DFT results

r2SCAN meta-GGA run on CaF2 in P42/mnm finished: volume = 15.8 Å³ per atom [observed: CaF2 (Fm-3m): volume 13.59 Å³/atom (298 K, diffraction)]
DFT-LDA run on RbAlPH in P63mc, Sn substituting for P, 1 in 18 finished: net spin moment of the cell = 1 μB, largest spin moment on one atom = 0.723 μB
HSEsol+SOC run on rhombohedral Au2Sn3 in R-3c finished: theoretical band gap = 0.00 eV
r²SCAN+SOC run on tetragonal Ca4SnP(101) slab in P4/mmm, 8.2 Å thick film finished: density of states within about 0.2 eV of the Fermi level = 0.337 states/eV per atom
AM05 run on In6GaBi2, (001) film, ≈8-Å-thick layer, indices in the ordered crystal's lattice basis finished: work function = 3.52 eV
GGA-PBEsol run on Zn2SnSiN4 in Pmn21 finished: shear modulus (Hill average) = 87.45 GPa, Young's modulus (Hill average) = 225.2 GPa, Poisson's ratio (Hill average) = 0.288, longitudinal speed of sound in a polycrystal = 7.037 km/s, transverse speed of sound in a polycrystal = 3.840 km/s
r2SCAN meta-GGA run on orthorhombic Na4Ag2SbBi in Amm2, neutral missing Ag atom (V_{Ag}), 32-atom supercell, elemental reference states finished: formation energy = 0.86 eV
r²SCAN+rVV10 run on rhombohedral Pt3Cu4 in R3 finished: density of states within about 0.4 eV of the Fermi level = 0.648 states/eV per atom
PET-OMAD-S (machine-learned potential) run on hexagonal TiCoSi in P-62m, Nb atom occupying a Ti lattice site (Nb_{Ti}), sublattice concentration 1/9 finished: substitution energy = 0.44 eV
GGA-PBEsol run on monoclinic ZrGeO4 in C2/c, Ta atom occupying a Zr lattice site (Ta_{Zr}), sublattice concentration 1/4 (remark: doubtful: it relaxed to a cell whose proportions differ from the given one's by over 8%) finished: theoretical widest gap near the Fermi level = 3.460 eV, theoretical gap between filled and empty levels = 0.000 eV
GGA-PBEsol run on tetragonal Ir2CoNi(100) slab in I-4m2, 3.6 Å thick film finished: work function = 5.28 eV
MS-PBEl run on Al2GeTe in I-42d, (110) surface, 10.5 Å film finished: ionization potential = 4.87 eV